Simulation summary

compound; symmetry; case; experiment; theory; remark; result
Ag2Mn3VO8; R-3m; -; -; PBEsol; -; "N(E) within ~0.4 eV of E_F 0.516 states/eV per atom; spin polarization near the Fermi level 7.15 %; maximum spin magnetic moment on a single atom 2.779 μ_B"
CsNiCl3-type cesium cadmium bromide; -; [11-20], [1-100] shear strain component = +5.4%; unstrained CsCdBr3 (P63/mmc): optical gap = 4.1 eV (experimental value quoted from earlier work); HSE06@PBE; -; calculated electronic band gap 3.91 eV
Al6P2As3Sb; No. 8; under uniaxial strain of -0.8% in the [001] direction; -; PBE; -; calculated E_g (direct) 1.309 eV
CoAuNi2Si4; No. 6; biaxial ε_∥ = -3%, (001) plane; -; GFN1-xTB (tight binding); doubtful: it relaxed to a cell whose proportions differ from the given one's by over 8%; volume 14.0 Å³/atom
wolframite-type nickel tungstate; -; under uniaxial strain of -1.2% in the [100] direction; NiWO4 (P2/c): optical gap = 3.0 eV (from a Tauc plot that assumes an indirect gap, at room temperature, by optical absorption, on a platelet of compacted powder); PBE; -; calculated electronic band gap 0.62 eV
WMo2C3; No. 187; external pressure of 6 GPa; -; PET-OMAD-S (machine-learned potential); -; frequency of the lowest Γ-point optical mode (negative values denote imaginary frequencies) 159.2 cm⁻¹
InGaAl2Sb4; No. 8; -; -; PET-OMat-S (machine-learned potential); -; frequency of the lowest Γ-point optical mode (negative values denote imaginary frequencies) 36.79 cm⁻¹
LaHg; No. 221; lattice fixed to that of LaZn; -; PBEsol; -; "average nearest-neighbour interatomic distance 3.194 Å; average Hg-site bond length (8 nearest neighbors) 3.194 Å"
SnGe2S3; No. 156; -; -; PBEsol; doubtful; "polycrystalline Poisson's ratio ν (Hill average) 0.248; longitudinal wave speed c_L in a polycrystal 4.401 km/s; aggregate shear-wave velocity V_S 2.547 km/s; Debye temperature from elastic constants 307.0 K"
ZrTi3Ge4Si4; No. 5; +1% axial strain along [001] at fixed cross-section; -; PBE; -; "N(E) within ~0.4 eV of E_F 0.381 states/eV per atom; energy relative to the unstrained structure 1.612 meV per atom; uniaxial stress (+ tensile, − compressive) 3.044 GPa"
Ga2GeSiO7; Cm; -; -; r²SCAN+D3(BJ)-ATM; -; ΔE_f -2.24 eV atom⁻¹
CdCuO2; P21/m; -; -; PBEsol; doubtful; "b-axis lattice constant 3.976 Å; unit-cell parameter c 7.094 Å"
Ba2LaSbO6; No. 148; biaxial ε_∥ = +2%, (0001) plane; -; PET-OMat-S (machine-learned potential); -; frequency of the lowest Γ-point optical mode (negative values denote imaginary frequencies) 64.91 cm⁻¹
lithium bromide; No. 194; -; "LiBr (NaCl structure, Fm-3m): Debye temperature = 246.8 K (from elastic constants, zero pressure); LiBr (rock salt, Fm-3m): transverse speed of sound = 2.083 km/s (295 K, Hill average of single-crystal elastic constants, ultrasonic pulse)"; PBEsol; -; "aggregate shear-wave velocity V_S 2.186 km/s; Debye temperature from elastic constants 267.4 K"
Al4SbPS3; P-6m2; -; -; PBE; -; volume 21.1 Å³/atom
InBPAs; No. 156; -; -; PBEsol; -; N(E) within ~0.2 eV of E_F 0.084 states/eV per atom